Calculated properties

monoclinic VLiPO$_5$ (space group C2/m) | PET-OMat-S+D3(BJ) (machine-learned potential) | atomic volume 13 Å3/atom
Cd2SSe, sheet | PBEsol (remark: doubtful) | ionization energy 4.8 eV
orthorhombic NbV$_2$B$_4$ (space group Immm) | PBEsol | formation energy per atom -0.9 eV atom⁻¹
monoclinic C$_4$H$_{12}$Ag$_2$N$_4$O$_8$Pt (space group P2$_1$/c), at p = 0.5 GPa | r2SCAN+D3(BJ) | atomic volume 10 Å3/atom; vs observed: C4H12Ag2N4O8Pt (P21/c) at ambient pressure: volume 10.39 Å³/atom (120 K, diffraction)
trigonal InCu$_6$Ba$_2$ (space group P$\bar{3}$m1), with the lattice vectors of Ba$_2$Ag$_6$In | r2SCAN+D4+SOC | theoretical band-gap energy 0.0 eV
CuInSb (space group I4mm), on the lattice of AgInSb | PBEsol (remark: doubtful) | average electron speed at the Fermi level 8.467 10⁵ m/s
triclinic BiIn$_2$Cu$_2$Co$_2$Sb (space group P1), P1 ordering, 67% unlike pairs | r2SCAN+rVV10 | D(E) averaged from about 0.4 eV below to about 0.4 eV above E$_F$ 0.543 states/eV per atom
rhombohedral Cu$_3$FeMg$_2$ (space group R$\bar{3}$m) | r2SCAN (remark: not the ground state) | formation energy per atom 0.0 eV atom⁻¹
rhombohedral ordered Ga$_{0.25}$Al$_{0.75}$P$_{0.75}$As$_{0.25}$ (space group R3m), with the lattice vectors of GaAl$_3$P$_3$Sb | r2SCAN | elastic stiffness coefficient c$_{13}$ 24.31 GPa | elastic stiffness coefficient c$_{33}$ 145.4 GPa | elastic stiffness coefficient c$_{44}$ 43.82 GPa | Voigt-Reuss-Hill Poisson ratio ν$_{VRH}$ 0.198 | longitudinal sound speed in the polycrystalline material 6.632 km/s | transverse sound velocity v$_t$ of the polycrystalline aggregate 4.072 km/s
monoclinic TiPbGeO$_5$ (space group C2/c) | PBEsol | electron effective mass m* 1.09 mₑ
monoclinic PtSnSe$_4$ (space group C2/m) | rev-vdW-DF2 | formation energy per atom -0.4 eV atom⁻¹
triclinic C$_6$H$_{12}$N$_2$O$_8$ (space group P$\bar{1}$) | HSE06+D3 | theoretical band-gap energy 5.4 eV
orthorhombic ordered PbGe$_{0.75}$Sn$_{0.25}$ (space group Cmm2), +3% equibiaxial strain in (100) | AM05 | D(E) averaged from about 0.2 eV below to about 0.2 eV above E$_F$ 0.318 states/eV per atom
tetragonal Li$_2$O (space group P4$_2$/mnm) | WC | electron effective mass m* 0.57 mₑ
orthorhombic CFN (space group Pmmn) | PBEsol+D3(BJ)-ATM (remark: doubtful: it relaxed to a cell whose proportions differ from the given one's by over 8%) | formation energy per atom 0.0 eV atom⁻¹
NiRu6Al (space group P4/mmm), on the lattice of NiCu6Al | r2SCAN | D(E) averaged from about 0.2 eV below to about 0.2 eV above E$_F$ 1.047 states/eV per atom | VRH shear modulus G 159.4 GPa | aggregate Young's modulus Y (VRH) 433.1 GPa | elastic stiffness coefficient c$_{11}$ 633.1 GPa | elastic stiffness coefficient c$_{12}$ 393.2 GPa | elastic stiffness coefficient c$_{13}$ 479.1 GPa